When Ti$_{3}$CN$_{2}$ [P$\bar{3}$m1, no. 164] is calculated with r²SCAN, the density of states within about 0.4 eV of the Fermi level is 0.363 states/eV per atom.
When P substituting for Si (next to 4 Sn) in SiSn [R3m] (6.25% P) is calculated with MS2, the density of states within about 0.4 eV of the Fermi level is 0.175 states/eV per atom.
We ran r²SCAN on PbSiGe$_{2}$ [Pmm2, no. 25] and found that its density of states within about 0.4 eV of the Fermi level is 0.071 states/eV per atom.
We ran PBEsol on the neutral Hf vacancy (site 1 of 2) in Al$_{4}$Hf$_{3}$C$_{6}$ [R$\bar{3}$m, no. 166] (52-atom cell) and found that its density of states within about 0.4 eV of the Fermi level is 0.241 states/eV per atom.
When Bi substituting for Cu in CuSn3O4 [P4mm] (1 in 4) is calculated with rev-vdW-DF2 (remark: doubtful: the average over energy may be far from the value at the Fermi level itself, and can even change the other way), the density of states within about 0.4 eV of the Fermi level is 0.104 states/eV per atom.
When ordered NiAl$_{0.75}$In$_{0.25}$ [Im$\bar{3}$m, no. 229] is calculated with r²SCAN, the density of states within about 0.4 eV of the Fermi level is 0.450 states/eV per atom.
We ran r²SCAN on L10 CoPt and found that its density of states within about 0.4 eV of the Fermi level is 0.829 states/eV per atom, its spin polarisation near the Fermi level is -67.96 % and its largest spin moment on one atom is 2.198 μB. Measurements on it find an ordered moment of 1.7 μB (for Co, on a powder).
When Ba$_{2}$Ti$_{2}$S$_{5}$O [I4/mmm, no. 139] is calculated with rev-vdW-DF2, the density of states within about 0.4 eV of the Fermi level is 0.260 states/eV per atom.
We ran PBE on a substitutional F impurity at the O site (next to 2 Ru and 1 W) in WRuO$_{4}$ [Cmmm, no. 65] (under -2% of biaxial strain in the (010) plane ({110} on the underlying tetragonal axes), 1 in 16) and found that its density of states within about 0.4 eV of the Fermi level is 0.433 states/eV per atom.
When LaGeSi [F222] is calculated with PBE, the density of states within about 0.4 eV of the Fermi level is 0.467 states/eV per atom.
When a neutral H interstitial in K [Fm-3m] (27-atom cell) is calculated with PBE+D3(BJ), the density of states within about 0.4 eV of the Fermi level is 0.717 states/eV per atom.
We ran r²SCAN on KCo$_{2}$In$_{9}$ [P6/mmm, no. 191] and found that its density of states within about 0.4 eV of the Fermi level is 0.291 states/eV per atom.
When a substitutional Sb impurity at the Se site (site 1 of 3) in ordered GeS$_{0.5}$Se$_{1.5}$ [P3m1, no. 156] (1 in 12) is calculated with PBE+D3, the density of states within about 0.4 eV of the Fermi level is 0.361 states/eV per atom.
When RbAu$_{4}$In$_{6}$ [P$\bar{6}$m2, no. 187] is calculated with SCAN (remark: doubtful), the density of states within about 0.4 eV of the Fermi level is 0.303 states/eV per atom.
When ordered Si$_{0.25}$Ge$_{1.75}$Mo [Pm, no. 6] is calculated with PBEsol, the density of states within about 0.4 eV of the Fermi level is 0.140 states/eV per atom.
When the neutral N interstitial in Mo$_{2}$GaC MAX phase (32-atom cell) is calculated with PBEsol, the density of states within about 0.4 eV of the Fermi level is 0.531 states/eV per atom.
When a substitutional Zr impurity at the Ta site (site 1 of 2) in Ta$_{3}$Mo$_{2}$C$_{5}$ [C2/m, no. 12] (1 in 9) is calculated with PBE, the density of states within about 0.4 eV of the Fermi level is 0.353 states/eV per atom.
We ran PBE on Si$_{7}$C [Cm, no. 8] and found that its density of states within about 0.4 eV of the Fermi level is 0.106 states/eV per atom.
We ran PBE on cubic PdSe$_{2}$ and found that its density of states within about 0.4 eV of the Fermi level is 0.563 states/eV per atom.
We ran LDA on ordered GaP$_{0.5}$Sb$_{0.5}$ [P3m1, no. 156] and found that its density of states within about 0.4 eV of the Fermi level is 0.083 states/eV per atom.
We ran PBE+D3(BJ) on a substitutional As impurity at the S site in CuGaSSe [P3m1, no. 156] (25% As) and found that its density of states within about 0.4 eV of the Fermi level is 0.193 states/eV per atom.
When a neutral Cu-on-P antisite in LiCu2P2 [I4/mmm] (25-atom cell) is calculated with PBEsol, the density of states within about 0.4 eV of the Fermi level is 0.265 states/eV per atom.
We ran PBEsol on PtCdInZn [P4mm, no. 99] and found that its density of states within about 0.4 eV of the Fermi level is 0.260 states/eV per atom and its energy of mixing from PtCd2Zn and PtIn2Zn in the P4/mmm structure is -54.83 meV/atom.
When a substitutional Bi impurity at the Te site in NbWSe$_{3}$Te [P3m1, no. 156] (25% Bi) is calculated with optB86b-vdW, the density of states within about 0.4 eV of the Fermi level is 0.399 states/eV per atom.
When a neutral Ge antisite on the Rh site in MnP-type RhGe (32-atom cell) is calculated with AM05, the density of states within about 0.4 eV of the Fermi level is 0.352 states/eV per atom.
When Ta$_{2}$NbC$_{3}$ [P$\bar{3}$m1, no. 164] is calculated with PBEsol, the density of states within about 0.4 eV of the Fermi level is 0.319 states/eV per atom.
When an isolated sheet of ordered Zr$_{0.5}$Ti$_{0.5}$Se$_{2}$ (under +0.5% of biaxial strain in its plane) is calculated with PBEsol (remark: doubtful), the density of states within about 0.4 eV of the Fermi level is 0.202 states/eV per atom.
When a substitutional Bi impurity at the Ta site (6-fold site) in W$_{2}$Ta$_{2}$S$_{3}$Te$_{3}$Se$_{2}$ [P3m1, no. 156] (12.5% Bi) is calculated with r²SCAN (remark: doubtful: the cells may differ in a second way, such as a distortion that only some of them made, so their differences needn't come from the stated change), the density of states within about 0.4 eV of the Fermi level is 0.386 states/eV per atom.
We ran LDA on lautite (CuAsS) [Pnma, no. 62] and found that its density of states within about 0.4 eV of the Fermi level is 0.111 states/eV per atom.
When Mo$_{2}$WFe$_{3}$Ge$_{2}$ [Pmm2, no. 25] is calculated with PBE, the density of states within about 0.4 eV of the Fermi level is 0.862 states/eV per atom, the spin polarisation near the Fermi level is -24.08 % and the largest spin moment on one atom is 2.277 μB.
We ran PBE+D3 on a substitutional P impurity at the Ge site (next to 4 Si) in Si$_{7}$C$_{3}$Ge$_{4}$ [R3m, no. 160] (8.33% P) and found that its density of states within about 0.4 eV of the Fermi level is 0.140 states/eV per atom.
When Ge$_{2}$Sn [P3m1, no. 156] is calculated with PBE (remark: doubtful), the density of states within about 0.4 eV of the Fermi level is 0.096 states/eV per atom.